Simulation summary

MgNa2SiSe4 (space group I-42m, tetragonal); HSE06 hybrid DFT (remark: without LO-TO splitting); highest optical phonon frequency at Γ 445 cm⁻¹
Sc2RuNi (space group P4/mmm), at 5 GPa; vdW-DF3-opt2 (remark: doubtful); average v_F 3.882 10⁵ m/s
orthorhombic Ba2SiO4; SevenNet-0 (machine-learned potential); volume 16.7 Å³ per atom [expt.: volume = 15.84 Å³/atom (diffraction)]
MgIn2SnO6 (space group R3, rhombohedral), uniaxially strained by +1% along [1-100]; DFT (PBEsol); static dielectric constant κ 12.2
SrGaP (space group P4/nmm, tetragonal); DFT (PBEsol); ΔH_f -0.68 eV atom⁻¹
Cd5S3Se2 (space group I-4m2, tetragonal), uniaxially strained by -2% along [001]; DD-RSH-CAM; theoretical E_g (direct) 2.211 eV
LuOH (space group R-3m, rhombohedral); MACE-MPA-0 (machine-learned potential); ΔH_f -2.45 eV atom⁻¹
Sc6BiAs2Se3 (space group C2/m); HSE06 hybrid DFT; near-Fermi-level density of states (DOS, window half-width ≈ 0.4 eV) 0.357 states/eV per atom; Hill shear modulus 54.18 GPa; isotropic Young's modulus in the Voigt–Reuss–Hill (VRH) scheme 134.3 GPa; Poisson's ratio (Voigt–Reuss–Hill average) 0.240; aggregate compressional wave velocity V_P 5.308 km/s; v_t (polycrystal) 3.106 km/s
Ta5Pt (space group C2/m, monoclinic); N12; ΔH_f -0.22 eV atom⁻¹
Sc2AlGaW2O12 (space group P-3, trigonal); DFT (PBEsol); aggregate compressional wave velocity V_P 7.007 km/s; v_t (polycrystal) 3.858 km/s; Debye temperature from elastic wave velocities 583.5 K
Rb2InAlS4 (space group P2/m, monoclinic); DFT-LDA; average electron effective mass 0.34 mₑ
Tl2Au4SbBi (space group Fmmm, orthorhombic); r2SCAN meta-GGA (remark: doubtful); near-Fermi-level density of states (DOS, window half-width ≈ 0.2 eV) 0.401 states/eV per atom